Simulation summary

zincblende boron monoarsenide / hybrid DFT (HSE06) / calculated direct band gap: 4.173 eV; vs lab value: smallest direct gap 4.12 eV (298 K, ellipsometry)
AgInSeS [#24], biaxially strained by +1% in the (010) plane / HSE06@PBE / calculated direct band gap: 1.040 eV
monoclinic nickel diphosphide [#15] / HSEsol / calculated direct band gap: 1.307 eV; vs lab value: optical gap 0.73 eV (298 K)
ordered Ge0.25Si0.75 [#115], biaxially strained by +2.4% in the (100) plane / DFT (r2SCAN) / calculated direct band gap: 0.643 eV
Ge3SSeTe [#156] / B3LYP / calculated direct band gap: 1.613 eV
ScAlSi2O7 [#5] / PBE0 / calculated direct band gap: 7.483 eV
titanium orthosilicate [#113] / GW (G0W0@PBEsol) / calculated direct band gap: 3.421 eV
ordered Sn0.5Ge0.5Se0.5Te0.5 [#31] / PBE0 / calculated direct band gap: 1.524 eV
anti-CdCl2-type dicesium oxide / DFT-PBEsol / calculated direct band gap: 1.523 eV; vs lab value: smallest direct gap 2.2 eV (powder, 4.2 K, optical absorption)
YGaAl2N4 (yttrium gallium aluminum nitride) [#12] / HSE06@PBE / calculated direct band gap: 3.189 eV
ordered Ge0.5Si0.5O2 [#216] / HSE06@PBE / calculated direct band gap: 6.232 eV
GaP [Fmm2] / PBE0 / calculated direct band gap: 2.540 eV; vs lab value: GaP (zincblende, F-43m): smallest direct gap 2.78 eV (300 K)
α-tin(II) oxide [#129] / DFT-PBE (remark: doubtful: the gap is so narrow that the bands may be crossed or inverted) / calculated direct band gap: 1.931 eV; vs lab value: smallest direct gap 2.27 eV
ordered Ba0.5Sr0.5Zr0.5Hf0.5O3 [#47], 10 GPa / rSCAN / calculated direct band gap: 4.154 eV
antifluorite dimagnesium germanide / hybrid DFT (HSE06) / calculated direct band gap: 1.581 eV; vs lab value: smallest direct gap 1.64 eV (antifluorite, E0 transition at k = 0, tentative assignment, electroreflectance)
strontium zinc tungstate [#14], uniaxial strain ε = +1.5% along [010] / optB88-vdW / calculated direct band gap: 3.296 eV